Calculated properties

SrCd, (110) film, about 11 Å thick, with La for the outermost Sr
functional: PBEsol
work function: 3.2 eV

ZnScGaO4 (space group Imma)
functional: MACE-MPA-0+D3(BJ) (machine-learned potential)
G_Hill: 70.67 GPa
VRH Young's modulus: 186.7 GPa
maximum zone-centre phonon frequency ω_max of the modelled cell: 640.6 cm^-1
excess enthalpy over a mechanical mixture of Fd3̄m ZnGa₂O₄ and Fd3̄m ZnSc₂O₄: 34.20 meV per atom
ν (Hill average): 0.321
polycrystalline longitudinal sound velocity: 7.250 km/s

stishovite (SiO₂) (space group P4₂/mnm, no. 136), (100) slab, 10.5 Å thick film
functional: AM05
computed minimum direct band gap: 4.475 eV
measured: bulk SiO2 (P42/mnm): optical gap 8.75 eV (single crystal, 290 K, optical absorption threshold)

gamma-CuBr (space group F-43m), (110) surface, 3.9 Å film
functional: PBEsol
E_vac − E_CBM: 3.2 eV

Cd1 Te2 Zn1 (space group R3m, no. 160), (112̄0) slab, 8.9 Å thick film
functional: PBEsol
E_vac − E_CBM: 3.6 eV

As1 Cl1 Ge3 S2 Sn1 (space group Pm, no. 6)
functional: rev-vdW-DF2
volume per atom: 24 Å3/atom

Mo1 Nb1 S6 W1 (space group P1, no. 1)
functional: GFN1-xTB (tight binding)
computed band gap Eg: 0.0 eV

Mo1 Se8 Ta1 W2 (space group Pmm2, no. 25), neutral interstitial tantalum, 24-atom simulation cell, with respect to the elemental phases
functional: PBE
remark: doubtful: it includes the strain energy of another functional's geometry
E_f: 4.2 eV